MACE-MPA-0 (machine-learned potential) gives GeHfO6SnZr in R3m, #160 a bulk elastic modulus of 113 GPa. r2SCAN+rVV10 gives epsilon-indium monoselenide in P-6m2, #187 a V/N of 29.5 Å³/atom. DFT-PBE gives NbO6Sr2Zr in I4/m, #87 (-1.2% biaxial strain in the (100) plane) a V/N of 13.6 Å³/atom. WC predicts that Al2PAs in R3m has a lowest optical-branch frequency at the BZ center (negative for an imaginary mode) of 85.85 cm⁻¹. r2SCAN+rVV10 predicts that ScGaN2 in R-3m has a V/N of 10.4 Å³/atom. Experimentally, unstrained Ga0.5In0.5P (CuPt-ordered, R3m) has a band gap of 1.85 eV (298 K, ordered alloy, smallest gap observed). HSE06@PBE predicts that CuPt-ordered InGaP2 in R3m (+0.5% uniaxial strain along [0001]) has a calculated E_gap of 1.44 eV. PBE0 predicts that α-CsPbI3 in Pm-3m has a calculated lowest direct bandgap of 2.411 eV. Measurements on unstrained GaP (F-43m) find an electronic permittivity of 9.11 and a refractive index of 3.0137 (at 4000 nm, minimum deviation). DFT-PBE gives zinc blende gallium(III) phosphide in F-43m, #216 (+1.6% biaxial strain in the (001) plane) a mean clamped-ion dielectric constant of 10.87 and an orientationally averaged refractive index in the long-wavelength limit of 3.297. PET-MAD-S 1.6 (machine-learned potential) predicts that GeO8Si3 in C2/m, #12 (+2% biaxial strain in the (100) plane) has an energy difference ΔE with respect to the unstrained lattice of 11.44 meV per atom and an avg. in-plane stress (+ = tension) of 11.00 GPa. PW91 predicts that magnesium silicon nitride in P-6m2, #187 has an electronic DOS in a window of about ±0.2 eV centered on the Fermi energy of 0.638 states/eV per atom and an average Fermi velocity of 2.064 10⁵ m/s. DFT-PBEsol gives C2SiTi in P3m1, #156 a ρ of 3.583 g/cm³, an average nearest-neighbor distance of 1.929 Å, a cell length a of 3.190 Å, a unit-cell parameter c of 21.03 Å and a mean distance between the titanium site and the 4 closest atoms of 2.002 Å. DFT-PBEsol gives AlInN3Sc in P3m1, #156 (+1% biaxial strain in the (0001) plane) a V/N of 10.9 Å³/atom. DFT (LDA) predicts that copper monosulfide in P42/mmc, #131 (+0.5% uniaxial strain along [110]) has an electronic DOS in a window of about ±0.2 eV centered on the Fermi energy of 0.359 states/eV per atom, an average Fermi velocity of 6.700 10⁵ m/s, an energy difference ΔE with respect to the unstrained lattice of -0.043 meV per atom and a σ_uniaxial (tensile > 0) of -0.144 GPa. DFT (LDA) predicts that InS in P63mc (remark: doubtful) has a DOS at the Fermi level of 0.348 states/eV per atom. SevenNet-l3i5 (machine-learned potential) gives GeHfMg2O6 in R3, #146 a formation enthalpy of -2.62 eV per atom. DFT (LDA) gives K2Zn3N2Te in P6/mmm (remark: doubtful) a unit-cell parameter c of 5.781 Å.